Calculated properties

We ran PBE on aluminum niobate in Cmmm and found that its longest Nb–X distance (X = first-shell neighbor) is 1.995 Å.

When a nanosheet of Bi₃SbSe₂Te₄ is calculated with PBE0@PBE (remark: doubtful), the valence band maximum below the vacuum level is 6.28 eV.

We ran r2SCAN on MgZn2-type Os₂Zr (at 4.5 GPa) and found that its density of electronic states g(E) within roughly 0.4 eV on either side of the Fermi level is 0.835 states/eV per atom.

When SnSi₅ in P3m1 is calculated with revTPSS, the enthalpy of formation is 0.11 eV atom⁻¹.

When triiron aluminide in Fm3̄m is calculated with SevenNet-0 (machine-learned potential), the cell volume per atom is 11.8 Å³ per atom.

When TaZrHfN₃ in P3m1 (at 5 GPa) is calculated with r2SCAN, the cell volume per atom is 11.2 Å³ per atom.

We ran r2SCAN on a sheet of MoSnS2Se2 (on the lattice of ZrSnS2Se2) and found that its mean NN distance is 2.495 Å, its thickness d from the bottommost to the topmost atom is 2.931 Å and its avg. NN distance at the Mo site (6 neighbors) is 2.519 Å.

We ran LDA on a nanosheet of iron(II) bromide and found that its total magnetic moment per atom is 1.33 μB/atom.

When a nanosheet of As₄P₃Br₃ is calculated with HSE06@PBE (remark: doubtful), the valence band maximum below the vacuum level is 5.78 eV.

We ran PBE+U on CoLi₂F₅ in C2/c and found that its enthalpy of formation is -2.73 eV atom⁻¹.

We ran PBEsol on BiZnCaF in P6̄m2 (at 6 GPa) (remark: doubtful: the gap is so narrow that the bands may be crossed or inverted) and found that its computed bandgap is 0.06 eV.

When silica in Ima2 is calculated with MACE-MPA-0 (machine-learned potential), the cell volume per atom is 18.6 Å³ per atom. As measured, SiO2 (P3121) has a volume of 12.58 Å³/atom (diffraction).

When Fe₂BaSe₃ in Cmcm is calculated with LDA, the cell volume per atom is 20.6 Å³ per atom. Experimentally, Fe2BaSe3 (Pnma) has a volume of 24.50 Å³/atom (5 K, diffraction).

We ran GFN1-xTB (tight binding) on ordered In₀.₅Ga₀.₃₇₅Al₀.₁₂₅N in P4̄ and found that its bulk modulus K is 87 GPa.

We ran SevenNet-l3i5 (machine-learned potential) on zinc-blende Si₀.₅Ge₀.₅ and found that its HV (empirical estimate) is 6.019 GPa, its longitudinal sound speed in the polycrystalline material is 5.882 km/s, its polycrystalline transverse sound velocity is 3.229 km/s and its Debye temperature from elastic constants is 383.2 K.

When InAl3O6 in R3 (+1.5% biaxial strain in the (10-10) plane, other dimensions held) is calculated with PBE, the mean NN distance is 1.925 Å, the minimum distance from Al to its nearest neighbors is 1.890 Å and the longest Al–X distance (X = first-shell neighbor) is 2.078 Å.

When AlCoRuTa in P4mm (+0.75% biaxial strain in the (001) plane) is calculated with PET-OMAD-S (machine-learned potential), the strain energy per atom is 2.015 meV/atom and the half-trace of the in-plane stress tensor (compression negative) is 3.095 GPa.

We ran PBEsol on Au₄Cr in I4/m (spins alternating (001) planes) and found that its total magnetic moment per atom is 0.00 μB/atom.

We ran r2SCAN on lutetium scandate in P3m1 and found that its effective mass of electrons is 1.01 mₑ.

We ran SCAN on Hf₃SSe₅ in R3 (-1% biaxial strain in the (0001) plane) and found that its hole effective mass (harmonic mean over directions) is 0.279 mₑ.

We ran HSE06 on Li2VBiO6 in R3 and found that its computed bandgap is 2.44 eV.

We ran Stillinger-Weber (force field) on ordered ZnS₀.₅Se₀.₅ in P3m1 (-1.2% biaxial strain in the (0001) plane) and found that its cell volume per atom is 21.1 Å³ per atom.

When ZnSn₃O₄ in Fmm2 is calculated with r2SCAN+D3(BJ)-ATM, the cell volume per atom is 16.9 Å³ per atom.

We ran HSE03 on zinc-blende tin carbide and found that its computed Eg (direct) is 1.384 eV.

When rock-salt silver bromide in Fm3̄m (-0.5% biaxial strain in the (111) plane) is calculated with r2SCAN, the cell volume per atom is 24.1 Å³ per atom. In experiments on unstrained AgBr (Fm-3m), the volume is 24.04 Å³/atom (diffraction).

When GeSiN₂O in P2₁ (+2% uniaxial strain along [010]) is calculated with PBEsol (remark: doubtful), the longest O–X distance (X = first-shell neighbor) is 1.779 Å.

When Al₂NiRu in I4/mmm is calculated with PBEsol, the density ρ is 7.083 g/cm³ and the mean NN distance is 2.521 Å.

When NiPt₃Ge₂Si₂ in Pm is calculated with PBE, the a is 5.660 Å, the unit cell dimension b is 3.594 Å, the c is 6.043 Å, the density ρ is 11.42 g/cm³, the mean NN distance is 2.437 Å and the lattice parameter β (conventional cell) is 90.38 degrees.

When zinc-blende cadmium sulfide (at 2 GPa) is calculated with LDA, the hole effective mass (harmonic mean over directions) is 0.281 mₑ. Experiment gives CdS (phase not stated) at ambient pressure a hole mass of 0.8 m_e (weighted average).

When AuHf₂ in I4/mmm is calculated with r2SCAN+rVV10, the density of electronic states g(E) within roughly 0.2 eV on either side of the Fermi level is 0.305 states/eV per atom and the avg. Fermi velocity vF is 5.553 10⁵ m/s.

We ran PBE on yttrium oxide in R3̄c (-2.4% biaxial strain in the (11-20) plane, other dimensions held) and found that its effective mass of electrons is 0.53 mₑ.

When cubic perovskite NbSrO₃ (+0.8% uniaxial strain along [111]) is calculated with PET-OMAD-S (machine-learned potential), the strain energy per atom is 0.381 meV/atom and the uniaxial tensile stress (negative in compression) is 1.156 GPa.